Simulation summary

r2SCAN meta-GGA predicts that Bi1 La2 Sn1 in Cmcm has a cell volume per atom of 34.9 A^3/atom.
r²SCAN+U gives O6 Ti1 V2 in Pmn21 a shear modulus of 106 GPa and a Young's modulus of elasticity of 272 GPa.
r²SCAN+rVV10 predicts that Sc(AsF6)F2 in P-1 has a magnetic moment of 0.00 μB/atom.
r2SCAN meta-GGA gives Ag3 Al2 La3 in Pmm2 an enthalpy of formation of -0.39 eV atom⁻¹.
r²SCAN+rVV10 predicts that Np1 Pd2 Sb1 in Pnma has a cell volume per atom of 20.3 A^3/atom.
the learned potential PET-OMATPES, at its own relaxed structure and not DFT's gives Ir3 U2 V1 in P63/mmc a V_0 (MLIP-relaxed structure) of 17.54 A^3/atom, an E_f (MLIP energies, MLIP-relaxed geometries) of -0.692 eV atom⁻¹ and a MLIP energy above competing phases (MLIP-relaxed structures) of -11 meV per atom.
r²SCAN+rVV10 gives Bi2 Cu1 In1 O6 in P2/m a calculated bandgap of 0.50 eV.
HSE06 hybrid DFT gives In1 Li1 Se2 in R-3m an enthalpy of formation of -0.92 eV atom⁻¹.
r²SCAN+rVV10 predicts that Bi in I-43d has a cell volume per atom of 31.4 A^3/atom. Measurements on Bi (R-3m) find a volume of 35.07 Å³/atom (78 K, diffraction).
r2SCAN meta-GGA predicts that ordered Sc0.75Ga0.25N in P2/m has a ρ of 4.71 g/cm³, an energy relative to competing phases of 146 meV per atom and an atomisation energy per atom of 5.91 eV atom⁻¹.
r²SCAN, with a core hole predicts that Li2CdGe in F-43m (element: Li) has a site-averaged lithium 1s XPS binding energy calculated with a core hole of 56.07 eV and a ΔE_B of Li 1s (max − min over sites) of 0.30 eV.
HSE06 hybrid DFT predicts that NaCoH4 in Cmcm has a calculated bandgap of 2.59 eV.
r2SCAN meta-GGA predicts that Ni1 Ru1 W1 in P4/nmm has a ρ of 14.05 g/cm³, an energy relative to competing phases of 179 meV per atom, an atomisation energy per atom of 6.18 eV atom⁻¹ and a Fermi-level density of states of 0.70 per eV per atom.
HSE06 hybrid DFT predicts that Fe5 O8 in P43212 has a calculated bandgap of 1.64 eV.
r²SCAN+U predicts that Cu2 O3 Pb1 in C2/c has a calculated minimum direct band gap of 1.58 eV.
r2SCAN meta-GGA predicts that As1 C1 Cr2 in P63/mmc has a maximum on-site magnetic moment of 2.02 μ_B, a volume magnetization μ_0M of 0.00 T, a Fermi-level spin polarization magnitude of 0.00 % and an energy by which FM order is favored over the best competing order of -147 meV per magnetic atom.
r²SCAN+U gives Fe1 Mn1 O2 in C2/m a magnetic moment of 0.00 μB/atom.
r2SCAN meta-GGA gives Ga2Si in C2 a cell volume per atom of 20.0 A^3/atom.
r2SCAN meta-GGA gives C1 Mo4 in P4/mmm a ρ of 9.49 g/cm³, an energy relative to competing phases of 198 meV per atom, an atomisation energy per atom of 5.91 eV atom⁻¹ and a Fermi-level density of states of 0.85 per eV per atom.
r2SCAN meta-GGA predicts that a (010)-oriented surface of Bi1 In1 O3 in Pnma has an E_surf of 0.90 J/m^2.
r²SCAN+rVV10 gives La2 P4 Zn3 in P-3m1 an enthalpy of formation of -0.97 eV atom⁻¹.
G0W0@HSE06 predicts that Cd1 F4 Na4 O1 in P4/mmm has a lowest direct HSE06+G0W0 bandgap of 5.07 eV and a difference between the lowest direct and fundamental band gaps (E_dir − E_g) from G₀W₀ on top of HSE06 of 2.04 eV.
r2SCAN meta-GGA predicts that BaIr2O6 in P-31m has a magnetic moment of 0.00 μB/atom.
r²SCAN+rVV10 gives La2 S1 Sn1 in R-3m a ρ of 5.88 g/cm³, an energy relative to competing phases of 91 meV per atom, an atomisation energy per atom of 5.36 eV atom⁻¹ and a Fermi-level density of states of 0.42 per eV per atom.